crystal  symmetry  case  observed  method  atomic volume [Å^3/atom]
Cd₂AuNa₃S₂  R-3m, rhombohedral  -  -  PBE  24
Ni₂LiSi  Fm-3m, cubic  -  -  r2SCAN  10
ZIS (ZnIn₂S₄)  R3m, rhombohedral  -  volume = 22.90 Å³/atom (diffraction)  HSE06+D3  22
ZnLa₃  Cmcm, orthorhombic  -  -  r2SCAN  31
Nb₅Zr  P4/mmm, tetragonal  -  -  r2SCAN  19
WTaCsO₆  Ima2, orthorhombic  nonmagnetic calculation  -  r2SCAN  16
NaCa4LaN2  R-3m  -  -  r2SCAN+rVV10  29
CaPtSi3  I4mm  -  -  r2SCAN  18
ZnMg₄Sr  Cmcm, orthorhombic  -  -  r2SCAN  25
Tl4(OH)Cl3  R3m  -  -  vdW-DF-cx  28
AuSr₂O₃  C2/m, monoclinic  -  -  r2SCAN  16
LaTcGe  P4/nmm  -  -  r2SCAN  23
BiCaRa  I4/mmm, tetragonal  -  -  r2SCAN+rVV10  41
potassium sodium hexafluorosilicate (KNaSiF₆)  P312, trigonal  -  KNaSiF6 (Pnma): volume = 13.94 Å³/atom (diffraction)  r2SCAN+rVV10  15
GaHF₂  I4mm, tetragonal  -  -  HSE06+D3  14
RhY₃P  Cmcm, orthorhombic  -  -  r2SCAN  25